InRhTb [P-62m]
functional: r2SCAN
volume: 21 Å³ per atom
measured: volume 21.02 Å³/atom (diffraction)

CuRb$_{3}$O$_{2}$ [P2$_{1}$/c]
functional: Boltzmann equation in r²SCAN+U
relative contribution of phonon coherences to the lattice thermal conductivity at 300 K (BTE, r2SCAN+U): 37.63 %
lattice thermal conductivity anisotropy κ$_{max}$/κ$_{min}$ at 300 K (r2SCAN+U, BTE): 1.24
minimum over directions of the lattice thermal conductivity κ$_{l}$ at 300 K from Boltzmann transport using r2SCAN with a Hubbard U correction: 0.70 W/m·K
mean relative phonon linewidth at 300 K (BTE, r2SCAN+U): 7.68 %
isotropically averaged lattice contribution to the thermal conductivity at 300 K (DFT+U, r2SCAN functional): 0.769 W/m·K

Ru$_{5}$TaSc$_{4}$ [P4/mmm], (105) surface plane
functional: r2SCAN
work function φ: 4.1 eV

edgarbaileyite (Hg$_{6}$Si$_{2}$O$_{7}$), (11-1) surface plane
functional: r2SCAN
surface formation energy: 0.4 J/m^2

Fe$_{2}$MgCu$_{3}$O$_{8}$ [C2/m]
functional: r²SCAN+U
volume: 15 Å³ per atom

Cu$_{3}$PtSr$_{4}$ [Pmm2]
functional: r2SCAN
heat of formation: -0.3 eV per atom

CrIn$_{3}$O$_{6}$ [R-3]
functional: Boltzmann equation in r²SCAN
Wigner coherence term as a fraction of the total lattice thermal conductivity at 300 K (r2SCAN, Boltzmann transport): 3.00 %
average phonon linewidth-to-frequency ratio at 300 K from the Boltzmann transport equation with r2SCAN: 1.41 %

Na5Ge2 [R-3m]
functional: r²SCAN+rVV10
heat of formation: -0.1 eV per atom

La2Be2O5 [C2/c]
functional: HSE06
calculated E$_{g}$: 5.7 eV

Sn$_{3}$CdCu$_{2}$S$_{8}$ [R-3m]
functional: r2SCAN
total magnetic moment per atom: 0.0 μB/atom

Ca4Zn2N [I41/amd]
functional: r2SCAN
volume: 24 Å³ per atom

Al2BP3O12 [P63/m]
functional: r²SCANh
electronic part of the relative permittivity (ε$_{el}$): 2.54
lowest optical phonon frequency at Γ: 107 cm^-1
max. Gamma-point phonon frequency (incl. LO/TO splitting): 1513 cm^-1

In$_{2}$BaO$_{4}$ [P6$_{3}$], (10-10) surface plane
functional: r2SCAN
remark: perhaps lowered by a distortion
surface formation energy: 0.9 J/m^2

brookite (TiO$_{2}$)
functional: an independent-particle absorption spectrum (r²SCAN, shifted to HSE06's gap)
calculated blueshift of the optical absorption onset from the electronic band gap: 0.40 eV
birefringence (λ = 589 nm): 0.091
589 nm refractive index: 2.46
measured: size of the birefringence 0.1173 (brookite, at 589 nm, 298 K), refractive index 2.586 (brookite, at 589 nm, single value listed)

CdMgSi$_{2}$P$_{4}$ [I-4], temperature: 300, mass of: Cd, mass: 200.6
functional: Boltzmann equation in r²SCAN, with Cd's mass set to 200.6
relative coherence contribution to the lattice thermal conductivity at 300 K (BTE, r2SCAN, one element's mass changed): 0.86 %
4-phonon to total scattering rate ratio τ$_{4ph}$⁻¹/τ$_{tot}$⁻¹ for heat-carrying modes with one element's mass rescaled (phonon BTE, r2SCAN, 300 K): 7.7 %
phonon mean free path at 50% cumulative lattice thermal conductivity at 300 K (BTE, r2SCAN, one element's mass changed): 376.1 nm
lattice thermal conductivity along the a axis at 300 K from the Boltzmann transport equation in r2SCAN with the atomic mass of one element changed: 12.22 W/m·K
b-axis lattice thermal conductivity at 300 K (BTE, r2SCAN) with the atomic mass of one element changed: 12.22 W/m·K
c-axis lattice thermal conductivity at 300 K from the Boltzmann transport equation in r2SCAN with the atomic mass of one element altered: 10.92 W/m·K

(C$_{5}$H$_{6}$N$_{5}$)$_{2}$Cl$_{2}$·H$_{2}$O [P2/c]
functional: G0W0 from r²SCAN
minimum vertical gap from one-shot GW before the excitonic correction: 5.97 eV

InGeTe [R-3m]
functional: r²SCAN+rVV10
lowest mode Grüneisen parameter among Γ-point phonons above 50 cm⁻¹: 0.40
Gruneisen parameter of the highest-frequency Gamma-point phonon: 0.40
Raman pressure coefficient ∂ω/∂p (highest-frequency Raman line): 3.71 cm⁻¹ per GPa
pressure coefficient of the highest zone-center phonon frequency: 3.71 cm⁻¹ per GPa
frequency of the highest optical mode at q = 0 neglecting LO–TO splitting: 255 cm^-1
bulk modulus from hydrostatic compression: 28 GPa

AgInSnSe4 [I-4]
functional: r²SCAN+rVV10
lattice thermal conductivity along the most conductive direction at 300 K (BTE, r2SCAN): 2.04 W/m·K

Sc$_{4}$Ge$_{3}$ [I-43d]
functional: HSE06
remark: without scattering by electrons; metallic, and in good metals electrons carry most of the heat; the lattice part leaves out scattering by electrons, so may be too high
BTE-calculated a-axis lattice thermal conductivity κ$_{L}$ at T = 300 K at the HSE06 level: 5.69 W/m·K
bb component of the lattice thermal conductivity tensor at 300 K (BTE with HSE06 force constants): 5.69 W/m·K
c-axis κ$_{l}$ at T = 300 K obtained by solving the BTE at the HSE06 level: 5.69 W/m·K
κ$_{L}$,avg (300 K, isotopically pure, BTE, HSE06): 5.82 W/m·K
BTE-calculated κ$_{latt}$ in the direction of easiest heat flow at 300 K (DFT-HSE06): 5.69 W/m·K

Rb3AlO3 [C2/m], (11-1) surface
functional: r2SCAN
VBM depth below vacuum: 2.7 eV

Mg2SeS [R3m]
functional: HSE06+D3
total magnetic moment per atom: 0.0 μB/atom

Co2Mn3O8 [Pmn21]
functional: HSE06, on the structure from r²SCAN
electronic part of the relative permittivity (ε$_{el}$): 6.57

ZnCu$_{2}$SiSe$_{2}$S$_{2}$ [C2]
functional: r2SCAN
theoretical density: 4.73 g/cm3
signed distance to the hull of all other phases (positive above): 10 meV atom⁻¹
cohesive energy E$_{c}$: 3.69 eV per atom

InAlB$_{2}$O$_{6}$ [R-3]
functional: r2SCAN
heat of formation: -2.6 eV per atom